Computed values

At the optB88-vdW level, InGa4N5 (space group #160) (+4.5% shear strain between [11-20] and [1-100]) shows a theoretical smallest direct gap of 0.487 eV. When InGa4N5 (alloy, P63mc) is measured, the band gap is 2.66 eV (film, 45 nm, band-edge photoluminescence peak). At the PBE0@PBE level, Li2NbBiO6 (space group #148) (+1.5% uniaxial strain along [0001]) shows a theoretical smallest direct gap of 3.927 eV. At the HSE06@PBE level, Si3GeO8 (space group C2) shows a theoretical smallest direct gap of 6.738 eV. According to HSE06@PBE, Ba2PbHf3O9 (space group P4/mmm) has a theoretical smallest direct gap of 4.787 eV.